{"formula": "Ba2Zr2Ti3O12", "sg": "R-3", "case": "+3% uniaxial strain along [11-20]", "xc": "rigid-ion Morse (force field)", "average volume per atom [Å³ per atom]": 13.4}
{"formula": "Li2Ta4O11", "sg": "R-3c", "xc": "MACE-MPA-0 (machine-learned potential)", "average volume per atom [Å³ per atom]": 12.3}
{"formula": "CaPb2Zr3O9", "sg": "Amm2", "xc": "PBEsol", "average volume per atom [Å³ per atom]": 14.3}
{"formula": "TiGeSi", "sg": "Pmc2_1", "xc": "PET-OMAD-S (machine-learned potential)", "average volume per atom [Å³ per atom]": 15.0}
{"formula": "MoSb2", "sg": "Pnnm", "xc": "PBE", "average volume per atom [Å³ per atom]": 23.9}
{"formula": "SnSiSe4", "sg": "C2", "xc": "PBEsol", "average volume per atom [Å³ per atom]": 30.6}
{"formula": "Fe2Ni", "sg": "C2/m", "case": "+0.5% biaxial strain in the (001) plane", "xc": "PBEsol", "average volume per atom [Å³ per atom]": 10.9}
{"formula": "Zn2STe", "sg": "R3m", "case": "+0.8% biaxial strain in the (0001) plane", "xc": "PBEsol", "average volume per atom [Å³ per atom]": 23.7}
{"formula": "In2TeS", "sg": "Fdd2", "xc": "PBE", "average volume per atom [Å³ per atom]": 31.1}
{"formula": "fcc iron", "measured": "volume 11.89 Å³/atom (diffraction)", "xc": "PET-OMat-S (machine-learned potential)", "remark": "not the ground state", "average volume per atom [Å³ per atom]": 10.3}
{"formula": "Fe2CoAs3", "sg": "Pm", "xc": "PBE", "average volume per atom [Å³ per atom]": 13.4}
{"formula": "BaSnF4 (barium tetrafluorostannate)", "sg": "R-3m", "xc": "SevenNet-l3i5 (machine-learned potential)", "average volume per atom [Å³ per atom]": 18.7}